Computed values

According to HSEsol, a neutral strontium vacancy (V_Sr) (site 3 of 3) in Sr₆Sn₂O [#14] (36-atom simulation cell) has a maximum local spin moment of 0.035 Bohr magnetons.
At the DFT (PBEsol) level, niobium at the silicon position (Nb_Si) in orthorhombic dibarium silicate (1 in every 4 substituted) (remark: doubtful: two programs disagree under PBEsol) shows a maximum local spin moment of 0.186 Bohr magnetons.
According to DFT (PBEsol), the (110) surface of TaMnFeSn [F-43m] (8.6 Å film) has a maximum local spin moment of 2.841 Bohr magnetons.
According to DFT-LDA, MgV₂Cl₆ [#12] (remark: not the ground state) has a maximum local spin moment of 2.820 Bohr magnetons.
At the r²SCAN+D3(BJ)-ATM level, arsenic at the sulfur position (As_S) (next to 4 Bi) in SrBi₂S₄ [#63] (1 in every 16 substituted) (remark: doubtful: differences from other cells or methods may come from unequal k-meshes, smearings or other settings) shows a maximum local spin moment of 0.572 Bohr magnetons.
At the r²SCAN+D3(BJ) level, RhSeSO₈ [#8] shows a maximum local spin moment of 0.564 Bohr magnetons.
At the DFT-LDA level, Ti3Mn4Cr [Im-3m] (remark: doubtful: the smearing may have much effect on the result) shows a maximum local spin moment of 0.000 Bohr magnetons.
At the r2SCAN meta-GGA level, a (010) slab of Mn₂TiS₄ [#12] (film 4.9 angstroms in thickness) shows a maximum local spin moment of 4.302 Bohr magnetons.
According to DFT (PBEsol), iron at the manganese position (Fe_Mn) in dimanganese boride [#140] (1 in every 16 substituted) (remark: doubtful) has a maximum local spin moment of 0.468 Bohr magnetons.
At the LDA+U level, zinc at the manganese position (Zn_Mn) in quadruple perovskite YMn₃Al₄O₁₂ (1 in every 6 substituted) (remark: not the ground state) shows a maximum local spin moment of 3.885 Bohr magnetons.
Measurements on Mn4N (Pm-3m) find an ordered moment of 0.9 μB (for Mn, face-centre Mn site, antiparallel to corner Mn). At the HSE06 hybrid DFT level, antiperovskite tetramanganese nitride shows a maximum local spin moment of 4.154 Bohr magnetons.
At the HSE06 hybrid DFT level, BaPb₃V₂O₈ [#38] shows a maximum local spin moment of 0.861 Bohr magnetons.
According to r2SCAN meta-GGA, CaCu3Sn4O12 [Im-3] has a maximum local spin moment of 0.675 Bohr magnetons.
At the r²SCAN+rVV10 level, La₃NiInS₇ [#173] (remark: not the ground state) shows a maximum local spin moment of 1.421 Bohr magnetons.
According to mBEEF, tantalum at the vanadium position (Ta_V) in VAl₄O₇ [#63] (1 in every 4 substituted) has a maximum local spin moment of 2.716 Bohr magnetons.
At the r2SCAN meta-GGA level, a (112̄0) slab of iron cyanamide [#194] (film 7.6 angstroms in thickness) (remark: not the ground state) shows a maximum local spin moment of 3.559 Bohr magnetons.
In experiments on Cu2FeSiS4 (Pmn21), the ordered moment is 2.9 μB (for Fe, give or take 0.1, at 2 K, by neutron diffraction, on a powder). According to r²SCAN+rVV10, Cu₂FeSiS₄ [#31] has a maximum local spin moment of 3.299 Bohr magnetons.
At the r²SCAN+rVV10 level, a (001) slab of copper(II) hexafluorozirconate [#12] (film 12.4 angstroms in thickness) shows a maximum local spin moment of 0.832 Bohr magnetons.
According to DFT (PBEsol), CuB₂SnO₆ [#2] has a maximum local spin moment of 0.657 Bohr magnetons.
According to r²SCAN+D3(BJ), P substituting for O (3-fold site) in LiH3O2 [C2/m] (1 in 16) (remark: doubtful) has a maximum local spin moment of 0.114 Bohr magnetons.
According to DFT-LDA, CrAsSe [#29] has a maximum local spin moment of 3.236 Bohr magnetons.
According to r2SCAN meta-GGA, NaCaCrH₆ [#216] has a maximum local spin moment of 2.192 Bohr magnetons.
According to r2SCAN meta-GGA, a (110) slab of Mn₂Ag₂AlS₆ [#12] (film 9.7 angstroms in thickness) has a maximum local spin moment of 3.581 Bohr magnetons.
At the B3LYP level, a neutral antimony vacancy (V_Sb) in zinc-blende indium monoantimonide [#216] (32-atom simulation cell) shows a maximum local spin moment of 0.026 Bohr magnetons.
According to r2SCAN meta-GGA, tin at the titanium position (Sn_Ti) (site 2 of 2) in Ti₄MnSe₈ [#166] (1 in every 16 substituted) has a maximum local spin moment of 4.474 Bohr magnetons.
According to DFT (PBEsol), the (001) surface of TaTi2O6 [P42/mnm] (4.5 Å film) has a maximum local spin moment of 0.353 Bohr magnetons.
At the HSE06 hybrid DFT level, Mn₂ZrWO₈ [#65] (remark: not the ground state) shows a maximum local spin moment of 3.535 Bohr magnetons.
At the HSEsol level, nickel(II) metavanadate [#38] shows a maximum local spin moment of 1.728 Bohr magnetons.
At the mBEEF level, Mn₂CoAl [#216] (remark: doubtful: the run may have ended in a false, metastable or unconverged electronic or spin state) shows a maximum local spin moment of 3.625 Bohr magnetons.
At the r²SCAN+rVV10 level, a (010) slab of double perovskite In₂MnNiO₆ (film 5.3 angstroms in thickness) (remark: doubtful: the result may have an error that comes from the set-up or the analysis) shows a maximum local spin moment of 2.612 Bohr magnetons.
According to r2SCAN meta-GGA, a neutral fluorine vacancy (V_F) (site 3 of 3) in PdAg₂F₅ [#2] (32-atom simulation cell) has a maximum local spin moment of 0.699 Bohr magnetons.
At the MVS level, MnAl2Ga [P42/mnm] shows a maximum local spin moment of 1.267 Bohr magnetons.